Calculated properties

GGA-PBEsol gives YNbO<sub>4</sub>(001) surface (P2/c, #13) (5.3 Å film) an electron affinity of 3.10 eV.
GGA-PBEsol gives the (100) face of clinocervantite (SbO<sub>2</sub>) (8.7 Å film) a work function of 6.94 eV.
DFT-LDA predicts that As<sub>S</sub> in ordered SnS<sub>1.5</sub>Te<sub>0.5</sub> (R-3m, #166) (1 in 12) has a calculated gap between filled and empty levels of 0.000 eV.
SevenNet-0 (machine-learned potential) predicts that S<sub>Sb</sub> (site 1 of 2) in In<sub>3</sub>PSb<sub>2</sub> (P3m1, #156) (1 in 8) has a substitution energy of -0.79 eV.
GGA-PBE gives CsTlPb<sub>2</sub>Br<sub>6</sub> (Pmn2<sub>1</sub>, #31) a mean electron effective mass of 0.57 electron masses.
GGA-PBEsol predicts that V<sub>Si</sub> (q = 0) (site 1 of 2) in CaZrCo<sub>4</sub>Si<sub>4</sub> (C2/m, #12) (30-atom cell) has a mean outward shift of the defect site's first shell of neighbours of -0.077 Å and a largest shift of a host atom of 0.163 Å.
GGA-PBEsol gives ordered Mg<sub>0.8</sub>Zn<sub>0.2</sub>O (Immm, #71) (remark: doubtful) a hole mass (harmonic mean over directions) of 2.314 m_e.
PBE0@PBE predicts that a nanosheet of GaSe (P-6m2, #187) (2 layers) has a calculated band gap of 2.87 eV. In experiments on GaSe (trilayer, P-6m2), the band gap is 2.3 eV (few layers, film, 3 layers, scanning tunnelling spectroscopy).
GGA-PBE gives a neutral Ge vacancy (site 2 of 4) in Sn3SiGe4 (P3m1) (32-atom cell) a mean outward shift of the defect site's first shell of neighbours of -0.254 Å and a largest shift of a host atom of 0.279 Å.
GGA-PBE gives Ca3BN3 (P4/mmm) (remark: doubtful: it includes the strain energy of another functional's geometry) a formation energy of -1.27 eV per atom.
GGA-PBEsol predicts that HfSn<sub>2</sub>GeO<sub>8</sub> (P2/m, #10) has a hole mass (harmonic mean over directions) of 1.613 m_e, a shear modulus (Hill average) of 99.87 GPa, a Young's modulus (Hill average) of 258.5 GPa, a Poisson's ratio (Hill average) of 0.294, a longitudinal speed of sound in a polycrystal of 6.807 km/s and a transverse speed of sound in a polycrystal of 3.675 km/s.
DFT-LDA predicts that CrTiN<sub>2</sub>(110) surface (P4/mmm, #123) (8.3 Å film) (remark: doubtful: it includes the strain energy of another functional's geometry) has a surface energy of 1.73 J/m².
r²SCAN predicts that a nanosheet of WTeSe (remark: doubtful: it includes the strain energy of another functional's geometry) has an energy of mixing from WTe2 and WSe2 as such sheets of -10.77 meV/atom.
r2SCAN+rVV10 gives zinc-blende AlN(110) surface (18.6 Å film) an ionization potential of 5.85 eV. As measured, AlN (P63mc) has an ionisation energy of 9.5 eV (air-exposed epitaxial film, unchanged after sputter and anneal, synchrotron ARUPS).
GGA-PBE predicts that the (010) surface of WMoSi4 (Cmmm) (3.9 Å film) has a density of states within about 0.2 eV of the Fermi level of 1.126 states/eV per atom.
vdW-DF-C09 predicts that TiTaTe<sub>4</sub> (P-3m1, #164) has a density of states within about 0.4 eV of the Fermi level of 0.538 states/eV per atom.
GGA-PBEsol predicts that Sc<sub>2</sub>BiO<sub>4</sub>Br (P4/mmm, #123) has a bulk modulus of 102 GPa.
HSE predicts that CdO (Fm-3m, #225) (remark: doubtful: the step to a band edge, which was taken from another method's bands, may not hold here) has a calculated band gap of 0.77 eV. Measurements on it find an optical gap of 2.3 eV.
GGA-PBEsol predicts that ordered In<sub>0.8</sub>Ga<sub>0.2</sub>Sb(11-20) surface (R3m, #160) (4.6 Å film) has a mean distance to the nearest neighbour of 2.732 Å, a distance between the film's outermost nuclei of 3.010 Å and a shortest distance between two atoms of 2.605 Å.
GGA-PBE gives Si<sub>8</sub>C<sub>7</sub>N (P-4m2, #115) (far pair) (remark: doubtful) a net spin moment of the cell of 0.154 μB and a largest spin moment on one atom of 0.004 μB.
vdW-DF-cx predicts that a sheet of WMoSe4 (Pmma) (4 layers) has an electron affinity of 4.15 eV.
GGA-PBE gives Hf<sub>2</sub>NP(11-20) surface (R-3m, #166) (6.8 Å film) a surface energy of 1.65 J/m².
GGA-PBEsol predicts that a nanosheet of ordered Hf<sub>0.25</sub>Zr<sub>0.5</sub>Ti<sub>0.25</sub>S<sub>2</sub> has an ionization potential of 6.18 eV.
GGA-PBEsol gives a (110) film of InN (about 11 Å thick) a lattice constant a of 3.520 Å, a lattice constant b of 4.978 Å, a mean distance to the nearest neighbour of 2.120 Å and a height between the outermost atoms of 8.959 Å.